| Formula | Symmetry | Functional | Bulk modulus [GPa] | observed |
|---|---|---|---|---|
| BN | F-43m | PBE+D3 | 381 | bulk modulus = 370 GPa (cubic) |
| MnB₄ | P2₁/c, monoclinic | DFT-PBE | 275 | bulk modulus = 254 GPa (monoclinic, Peierls-distorted, synchrotron powder X-ray diffraction in diamond anvil cell) |
| C54 TiSi₂ | Fddd, orthorhombic | revPBE | 137 | bulk modulus = 148.9 GPa (single crystal, Hill average of Nakamura's measured elastic constants) |
| HoVO4 | I41/amd | DFT (LDA) | 160 | bulk modulus = 143 GPa (powder, high-pressure X-ray diffraction in argon) |
| zinc-blende HgSe | - | MS2 | 50 | bulk modulus = 48.3 GPa |
| Be | P6₃/mmc, hexagonal | DFT (LDA) | 132 | bulk modulus = 115 GPa (hcp) |
| B₄C | Cm, monoclinic | vdW-DF-cx | 238 | B4C (R-3m): bulk modulus = 240 GPa (ceramic, 298 K, sample density 2514 kg/m3, ultrasonic) |
| yttrium iron garnet (Y₃Fe₅O₁₂) | - | HSEsol | 176 | bulk modulus = 161.5 GPa (garnet, single crystal, 296 K, from single-crystal stiffnesses) |
| LiF | Fm-3m, cubic | optB88-vdW | 72 | bulk modulus = 65 GPa (isothermal, static compression) |
| BaMnF₄ | Cmc2₁, orthorhombic | RPBE, Reuss's bound, as under hydrostatic pressure | 44 | - |
| crocoite (PbCrO₄) | - | hybrid DFT (HSE06) | 32 | bulk modulus = 57 GPa (powder, 295 K, X-ray diffraction in a diamond cell) |
| bunsenite (NiO) | - | hybrid DFT (HSE06) | 212 | bulk modulus = 205 GPa |